Computed values

HSE06 hybrid DFT predicts that TlGaTe2 (I4/mcm) has a calculated band gap Eg of 0.90 eV. As measured, it has a band gap of 0.84 eV (thermal gap from electrical transport).